Simulation summary

Task: estimate the B3PW91 result for Li3NbO4 (lithium orthoniobate) (No. 139) (+1.5% biaxial strain in the (110) plane).
Answer: volume 9.2 Å³/atom
Measurements on unstrained Li3NbO4 (C2/m) find a volume of 9.39 Å³/atom (20 K, diffraction).

Q: What does SevenNet-l3i5 (machine-learned potential) give for MoZnAl2 (No. 139)?
A: The volume is 15.0 Å³/atom.

Task: estimate the GFN1-xTB (tight binding) result for InAl3P3As (No. 38) (at 0.5 GPa).
Answer: volume 22.4 Å³/atom

Q: What does MS1 give for zinc-blende MgSe (F-43m) (-2.25% biaxial strain in the (110) plane)?
A: The volume is 25.9 Å³/atom.

Task: estimate the Stillinger-Weber (force field) result for Cd2Hg2SeTe3 (No. 160).
Answer: volume 32.3 Å³/atom

Task: estimate the r2SCAN meta-GGA result for Ba6MgZnO8 (No. 155).
Answer: volume 18.8 Å³/atom

Q: What does MACE-MPA-0 (machine-learned potential) give for ordered Si2.5Ge0.5P4 (No. 166)?
A: The volume is 17.6 Å³/atom.

Task: estimate the HSE06+D3(BJ) result for TiMoSSe3 (No. 156) (+1.6% biaxial strain in the (0001) plane).
Answer: volume 19.6 Å³/atom

Task: estimate the r2SCAN meta-GGA result for Na2SrMgBi2 (No. 115).
Answer: volume 34.8 Å³/atom

Q: What does HSE06 hybrid DFT give for tetragonal lead titanate (+1.5% biaxial strain in the (110) plane) (remark: doubtful: it relaxed to a cell whose proportions differ from the given one's by over 8%)?
A: The volume is 13.8 Å³/atom.
In the lab, unstrained PbTiO3 (P4mm) shows a volume of 12.63 Å³/atom (diffraction).

Task: estimate the mBEEF result for BaSr3Mg2AsP3 (No. 8).
Answer: volume 28.5 Å³/atom

Task: estimate the DFT (PBEsol) result for LaYMo2N6 (Amm2).
Answer: volume 14.0 Å³/atom

Q: What does HSE06 hybrid DFT give for Al2TaNbSe8 (No. 71)?
A: The volume is 23.2 Å³/atom.

Q: What does PET-MAD-S 1.6 (machine-learned potential) give for Lu2C3N6 (No. 12)?
A: The volume is 12.1 Å³/atom.
Experimentally, Lu2C3N6 (R32) has a volume of 15.16 Å³/atom (293 K, diffraction).

Task: estimate the PBEsol+SOC result for MgZrAuAg (No. 216).
Answer: volume 18.3 Å³/atom

Task: estimate the BLYP result for La2PbSnO6 (R-3).
Answer: volume 17.6 Å³/atom

Q: What does HSE06 hybrid DFT give for Pb2ZnSnSe4 (No. 10)?
A: The volume is 26.1 Å³/atom.

Task: estimate the r2SCAN meta-GGA result for LaNiGa (C2/m).
Answer: volume 20.4 Å³/atom
Experimentally, LaNiGa (P21/c) has a volume of 20.64 Å³/atom (diffraction).

Task: estimate the HSEsol result for Ba2Ag2S3O (No. 69).
Answer: volume 23.1 Å³/atom

Task: estimate the PET-OMat-S (machine-learned potential) result for TiTaSi2 (Pmc21).
Answer: volume 15.1 Å³/atom

Task: estimate the SOGGA result for AlPO4 (aluminum phosphate) (No. 4) (+2.4% biaxial strain in the (001) plane).
Answer: volume 16.4 Å³/atom
Experimentally, unstrained AlPO4 (P3221) has a volume of 12.88 Å³/atom (298 K, diffraction).

Task: estimate the DFT (PBEsol) result for HfNi2Si2 (No. 139).
Answer: volume 13.2 Å³/atom

Q: What does r2SCAN meta-GGA give for InGaN2 (P3m1) (-2% uniaxial strain along [0001])?
A: The volume is 13.4 Å³/atom.

Q: What does MACE-MPA-0 (machine-learned potential) give for K2GeClBr3 (No. 71)?
A: The volume is 35.3 Å³/atom.